Calculated properties

1. potassium tetraborate (P-1): MS2 V/N 12 Å3/atom [experiment: volume = 11.92 Å³/atom (diffraction)]
2. V4Ba3O13 (C2/c): r²SCAN0 V/N 17 Å3/atom [experiment: volume = 16.68 Å³/atom (diffraction)]
3. thorium disilicide (P6/mmm): AM05 V/N 20 Å3/atom [experiment: volume = 20.38 Å³/atom (diffraction)]
4. 1T-titanium diselenide: MS2 V/N 23 Å3/atom [experiment: volume = 21.60 Å³/atom (diffraction)]
5. Zn3In2S6 (P3m1): PBE0 V/N 22 Å3/atom [experiment: volume = 22.29 Å³/atom (diffraction)]
6. hcp holmium (P63/mmc): PBE+D3 V/N 30 Å3/atom [experiment: volume = 31.12 Å³/atom (diffraction)]
7. α-tin selenide (Pnma): MACE-MPA-0 (a learned potential that was trained on PBE), at its own relaxed structure and not DFT's V/N 29 Å3/atom [experiment: SnSe (Fm-3m): volume = 27.27 Å³/atom (diffraction)]
8. double perovskite barium magnesium tungstate: BLYP V/N 14 Å3/atom [experiment: volume = 13.32 Å³/atom (diffraction)]
9. pyrite-type NiS2 (Pa-3): B3LYP V/N 17 Å3/atom [experiment: volume = 15.32 Å³/atom (295 K, diffraction)]
10. spinel CuRh2S4 (Fd-3m): PBE V/N 17 Å3/atom [experiment: volume = 16.76 Å³/atom (diffraction)]
11. indium(III) bromide (C2/m): BEEF-vdW V/N 35 Å3/atom [experiment: volume = 30.33 Å³/atom (diffraction)]
12. tolbachite (CuCl2) (C2/m): r²SCANh V/N 23 Å3/atom [experiment: volume = 21.92 Å³/atom (diffraction)]
13. titanium oxybromide (Pmmn): vdW-DF3-opt2 V/N 18 Å3/atom [experiment: volume = 18.77 Å³/atom (diffraction)]
14. B2 YAu (Pm-3m): PET-MAD (a learned potential that was trained on r²SCAN), at its own relaxed structure and not DFT's V/N 23 Å3/atom [experiment: volume = 22.54 Å³/atom (diffraction)]
15. PbSiO3 (P2/c): r²SCAN+D3 V/N 15 Å3/atom [experiment: volume = 14.79 Å³/atom (diffraction)]
16. stannite copper cobalt tin sulfide: MS2 V/N 20 Å3/atom [experiment: volume = 19.63 Å³/atom (diffraction)]
17. Lu5Si3 (P63/mcm): LAK V/N 23 Å3/atom [experiment: volume = 22.35 Å³/atom (diffraction)]
18. monoclinic B2S3 (P21/c): PBE0 V/N 25 Å3/atom [experiment: volume = 20.04 Å³/atom (diffraction)]
19. Bi2Ca (Cmcm): r²SCAN0 V/N 31 Å3/atom [experiment: volume = 30.82 Å³/atom (diffraction)]
20. ZnMn2O4 (I41/amd): PBE+U V/N 11 Å3/atom [experiment: volume = 10.80 Å³/atom (diffraction)]
21. Zr3Al (Pm-3m): revPBE V/N 21 Å3/atom [experiment: volume = 21.18 Å³/atom (diffraction)]
22. tantalum pentachloride (C2/m): HSE06 V/N 35 Å3/atom [experiment: volume = 26.38 Å³/atom (193 K, diffraction)]
23. Ta (Im-3m): B3LYP V/N 18 Å3/atom [experiment: volume = 18.01 Å³/atom (diffraction)]
24. rhombohedral perovskite cesium germanium iodide: vdW-DF3-opt2 V/N 42 Å3/atom [experiment: volume = 42.79 Å³/atom (293 K, diffraction)]